We ran PBEsol on L12 TiPd3 and found that its bulk modulus B is 209 GPa.
When Ge4SSe2Te in Pmmm is calculated with PBEsol, the bulk modulus B is 64 GPa.
We ran PBEsol on CuAlC2O6 in R-3 and found that its bulk modulus B is 110 GPa.
We ran PET-OMAD-S (machine-learned potential) on Al5N2PAs2 in R3m and found that its bulk modulus B is 93 GPa.
We ran PET-OMat-S (machine-learned potential) on MgGaB2C2 in Pmm2 and found that its bulk modulus B is 109 GPa.
When MnCoGeSi in P2_1 is calculated with MACE-MPA-0 (machine-learned potential), the bulk modulus B is 152 GPa.
When B2 NiAl is calculated with MACE-MPA-0 (machine-learned potential), the bulk modulus B is 171 GPa. In the lab, it shows a bulk modulus of 158 GPa.
We ran PET-OMat-S (machine-learned potential) on PtNiGeSi in Pmn2_1 and found that its bulk modulus B is 149 GPa.
We ran PBE on MoW2N3 in I4/mmm and found that its bulk modulus B is 341 GPa.
When β-HgS in F-43m is calculated with r2SCAN, the bulk modulus B is 58 GPa. As measured, HgS (phase not stated) has a bulk modulus of 68.6 GPa.
When Cs2AuInCl6 in P4/mmm is calculated with PET-OMAD-S (machine-learned potential), the bulk modulus B is 29 GPa.
When TiCuAl in I4mm (on the lattice of NiCuAl) is calculated with PET-OMat-S (machine-learned potential), the bulk modulus B is 259 GPa.
When spinel MgV2O4 in Fd-3m is calculated with PBEsol (remark: not the ground state), the bulk modulus B is 174 GPa.
When Zn2Sc3AlO8 in R-3m is calculated with SevenNet-0 (machine-learned potential), the bulk modulus B is 151 GPa.
When MgHg3S2Te2 in P3m1 is calculated with PBE+D3(BJ), the bulk modulus B is 49 GPa.
When In4P3As in Cm is calculated with r2SCAN+D3(BJ), the bulk modulus B is 68 GPa.